Computed values

Crystal & Space group & System & Method & Remark & Result & experiment \\
\hline
HfPdAgGa & F-43m & - & PET-OMat-S (machine-learned potential) & without LO-TO splitting & maximum zone-center phonon frequency (no LO-TO splitting) 139 1/cm & - \\
monoclinic Mo2Ni6Ru3W & C2/m & -2.4% biaxial strain in the (001) plane & HISS & - & DOS within ~0.4 eV of EF 0.479 states/eV per atom; E_strain 27.86 meV per atom; average in-plane stress (σxx + σyy)/2 (tensile > 0) -16.21 GPa & - \\
monoclinic AlN3W & P2_1/m & - & DFT-PBEsol & - & mean distance between the aluminum site and the 6 closest atoms 2.145 Å & - \\
hexagonal Se2Zr & P6_3mc & on the lattice of TiSe2 & rVV10 & - & DOS within ~0.2 eV of EF 0.241 states/eV per atom & - \\
cubic GeIrTi & F-43m & - & PET-MAD-S 1.6 (machine-learned potential) & - & isotropic shear modulus μ (Hill approximation) 43.23 GPa; E_Hill 118.3 GPa; C11 200.4 GPa; C12 125.2 GPa; C44 47.45 GPa; ν_VRH 0.369 & - \\
NiAgAl & Cmcm & on the lattice of NiCuAl & DFT-PBEsol & - & lowest optical-branch frequency at the BZ center (negative for an imaginary mode) 59.30 1/cm & - \\
trigonal GeSn & P-3m1 & - & optB88-vdW & - & V/N 30.9 Å3/atom & - \\
rhombohedral Cu3SSe3V & R3m & - & PBEsol+U & - & electron effective mass 2.23 m0 & - \\
A15 Nb3Sn & Pm-3n & +1% uniaxial strain along [111] & MACE-MPA-0 (machine-learned potential) & - & V/N 19.1 Å3/atom & unstrained Nb3Sn (Pm-3n): volume 18.42 Å³/atom (diffraction) \\
tetragonal Ca3Cu2Sr & P4mm & - & DFT-PBEsol & - & formation energy per atom 0.01 eV per atom & - \\
orthorhombic CdSe2Sn & Pmmn & - & optPBE-vdW & - & median optical transition energy E_med 2.414 eV & - \\
beta-Ga2O3 & C2/m & -1.6% uniaxial strain along [100] & GFN1-xTB (tight binding) & - & E_strain 0.867 meV per atom; uniaxial stress σ (positive in tension) -1.601 GPa & - \\
orthorhombic BrCl5CsGeTl & Imm2 & - & r2SCAN+SOC & - & V/N 29.3 Å3/atom & - \\
MoWN & Pmmn & - & PBEsol+DMFT & - & long-time d-shell moment in the paramagnet (maximum over sites) 0.063 μB; maximum instantaneous local moment of a d shell 1.722 μB; quasiparticle mass renormalisation 1.062 & - \\
orthorhombic GaInS2 & Pmn2_1 & - & DFT-HSE06 & - & calculated direct gap Eg,dir 2.837 eV & - \\
MoAl4 & R-3m & - & optB88-vdW & - & V/N 16.3 Å3/atom & - \\
tetragonal Ba4Ge3HfO12 & P4/mmm & - & MACE-MPA-0 (machine-learned potential) & - & formation energy per atom -2.56 eV per atom & - \\
Sn3S4Se2 & Cm & - & HSE06+D3(BJ) & doubtful & electron effective mass 0.34 m0 & - \\
Ra2CdSeO6 & Fm-3m & - & DFT-r2SCAN & doubtful: the gap is so narrow that the bands may be inverted & electron effective mass 0.15 m0 & - \\
hexagonal MoTe2 & - & - & DFT (LDA) & - & lowest optical-branch frequency at the BZ center (negative for an imaginary mode) 29.06 1/cm & - \\
A15 Cr3Si & - & - & PET-OMat-S (machine-learned potential) & - & V/N 11.5 Å3/atom & volume 11.81 Å³/atom (diffraction) \\
Co2TaSi3 & P-4m2 & - & DFT-HSE06 & - & calculated band gap 0.00 eV & - \\
Mo3Ta2NbC6 & P-3m1 & - & DFT-PBEsol & - & C33 553.6 GPa; C44 253.8 GPa; ν_VRH 0.258; longitudinal acoustic velocity (polycrystalline average) 7.580 km/s; isotropic aggregate VS 4.331 km/s; Debye temperature from elastic wave velocities 653.2 K & - \\
tetragonal Ag2CuTaTe4 & P-42m & at 3 GPa & vdW-DF2 & - & V/N 30.6 Å3/atom & - \\
rhombohedral MgSrZn2 & R3m & - & SevenNet-l3i5 (machine-learned potential) & - & formation energy per atom -0.17 eV per atom & - \\
WMo2STe3Se2 & Cm & +3% biaxial strain in the (001) plane & r2SCAN+rVV10 & without LO-TO splitting & maximum zone-center phonon frequency (no LO-TO splitting) 361 1/cm & - \\
tetragonal Al2VZr & P4/mmm & - & DFT-PBEsol & - & ρ(300 K) 29.1 μΩ cm & - \\
tetragonal Pt3V2Zn & P4/mmm & +1.5% uniaxial strain along [001] & DFT-HSE06 & - & DOS within ~0.2 eV of EF 0.401 states/eV per atom; E_strain 2.772 meV per atom; uniaxial stress σ (positive in tension) 3.797 GPa & - \\
CaFeOSe & P21 & - & PET-OMat-S+D3(BJ) (machine-learned potential) & doubtful & isotropic shear modulus μ (Hill approximation) 39.78 GPa; E_Hill 99.60 GPa; ν_VRH 0.252; longitudinal acoustic velocity (polycrystalline average) 5.242 km/s; isotropic aggregate VS 3.018 km/s; Debye temperature from elastic wave velocities 379.7 K & - \\
tetragonal Cu2O2Sr & I4_1/amd & -1% uniaxial strain along [001] & PBEsol+D3 & - & V/N 13.8 Å3/atom & - \\
Ti3Ga & Pm-3n & - & PET-OMAD-S (machine-learned potential) & - & isotropic shear modulus μ (Hill approximation) 52.19 GPa; E_Hill 135.5 GPa; C11 201.8 GPa; C12 67.19 GPa; C44 43.98 GPa; ν_VRH 0.298 & - \\
tetragonal As4BeGe2Zn & I-4 & -1% uniaxial strain along [110] & DFT-r2SCAN & - & calculated direct gap Eg,dir 1.133 eV & - \\